Computed values

## PtNi3Si4 [Pm], -0.5% biaxial strain in the (001) plane
PBE results
electronic DOS in a window of about ±0.2 eV centered on the Fermi energy: 0.316 states/eV per atom
strain energy: 0.574 meV per atom
average in-plane stress (σ_xx + σ_yy)/2 (tensile > 0): -1.403 GPa

## BaSrRu2O6 [P4/mmm]
LDA results
net spin moment: 0.29 Bohr magnetons per atom

## H2NiO2 [P-3m1]
rev-vdW-DF2 results
atomic volume: 7.6 A^3/atom
expt.: volume = 7.80 Å³/atom (293 K, diffraction)

## Pb2Ga2Te5 [P-3m1]
r²SCAN+SOC results
remark: doubtful: it includes the strain energy of another functional's geometry
ΔH_f: -0.22 eV per atom

## Ge3Si3N8 [C2], -2% biaxial strain in the (100) plane
PBE results
theoretical smallest direct gap: 3.154 eV

## Ga3AlP3As [Cm]
PBE results
conduction-band effective mass: 0.12 m₀

## Ga2NP [Cm], -1% uniaxial strain along [100]
PET-OMat-S (machine-learned potential) results
strain energy: 0.851 meV per atom
σ_uniaxial (tensile > 0): -1.710 GPa

## Hf2Zr3C5 [R-3m]
PBEsol results
electronic DOS in a window of about ±0.2 eV centered on the Fermi energy: 0.149 states/eV per atom

## GaAlN2 [Pmc21], -1% uniaxial strain along [010]
PBEsol results
lowest optical-branch frequency at the BZ center (negative for an imaginary mode): 141.3 cm^-1
average high-frequency dielectric constant: 5.153
directionally averaged long-wavelength refractive index: 2.270
expt.: Al0.5Ga0.5N (alloy, P63mc): electronic permittivity = 4.4 (film, in the basal plane, infrared ellipsometry)

## Ti3Nb2N5 [Immm], +2% biaxial strain in the (001) plane
r²SCAN results
atomic volume: 10.3 A^3/atom

## orthorhombic barium diiodide, +4.5% biaxial strain in the (001) plane, other dimensions held
PBE0@PBE results
theoretical E_g: 5.31 eV

## PbSi2C2Sn [P3m1]
PBE results
electronic DOS in a window of about ±0.2 eV centered on the Fermi energy: 0.287 states/eV per atom